Calculated properties

compound & symmetry & case & method & remark & volume per atom [Å³ per atom] & experimental value \\
\hline
BeCu2Cl4 & I-42m & at 8 GPa & DFT-r2SCAN & - & 16.9 & - \\
AgPt$_{3}$Cu$_{2}$Al$_{2}$ & Fmmm & - & r2SCAN+SOC & - & 14.0 & - \\
Ba$_{3}$LaO$_{4}$ & C2/m & - & DFT-HSE06 & - & 19.8 & - \\
Rh5Pt & P4/mmm & - & r2SCAN+rVV10 & - & 13.8 & - \\
GaAl$_{2}$B$_{2}$As$_{5}$ & R3m & - & DFT-r2SCAN & - & 19.1 & - \\
Li$_{3}$AsSe$_{3}$S & Cm & - & BEEF-vdW & - & 23.5 & - \\
MgZn$_{2}$F$_{6}$ & P$\bar{3}$1m & - & rev-vdW-DF2 & - & 11.6 & - \\
AlB4N5 & Imm2 & +2% biaxial strain in the (001) plane & GFN1-xTB (tight binding) & - & 7.1 & - \\
Li2SnF6 & P-31m & - & PET-MAD-S 1.6 (machine-learned potential) & - & 10.6 & - \\
InAl7As5P3 & R3m & - & PBE0+SOC & - & 22.6 & - \\
Sn$_{3}$P$_{4}$ & P$\bar{4}$3m & - & DFT (LDA) & - & 23.6 & - \\
AlGeP & P3m1 & - & PET-MAD-S 1.6 (machine-learned potential) & - & 21.4 & - \\
NbMo3Se7Te & P3m1 & at 4.5 GPa & rVV10 & - & 20.6 & - \\
Br$_{2}$ICl & C2/m & (001) biaxial strain, ε = +3% & rVV10 & doubtful: it relaxed to a cell whose proportions differ from the given one's by over 8% & 33.1 & - \\
Pt$_{3}$Mg$_{2}$Cu & P$\bar{3}$m1 & - & DFT-HSE06 & - & 15.2 & - \\
KNaLiVS$_{4}$ & I$\bar{4}$ & - & DFT-r2SCAN & - & 24.0 & - \\
BaSrSi & F$\bar{4}$3m & - & MS-PBEl & - & 40.9 & - \\
Ag$_{2}$CrO$_{2}$ & P$\bar{3}$m1 & - & BLYP & - & 14.1 & - \\
SnAs$_{2}$Se$_{4}$ & R$\bar{3}$m & - & r2SCAN+rVV10 & - & 24.0 & - \\
SnPbGe$_{2}$ & Pmc2$_{1}$ & - & HSE12 & - & 29.9 & - \\
K$_{2}$AgSb & Cmcm & - & PET-OMat-S+D3(BJ) (machine-learned potential) & - & 32.9 & K2AgSb (C2221): volume = 33.97 Å³/atom (diffraction) \\
wurtzite silicon carbide & - & uniaxial [1$\bar{1}$00] strain of -1.2% & Tersoff (force field) & - & 10.3 & unstrained SiC (P63mc): volume = 10.34 Å³/atom (diffraction) \\
CsScTe$_{2}$ & P6$_{3}$/mmc & - & PET-MAD-S 1.6 (machine-learned potential) & - & 36.0 & - \\
ordered Cd$_{0.5}$Zn$_{0.5}$Se & P3m1 & - & DFT-PBEsol & - & 25.2 & - \\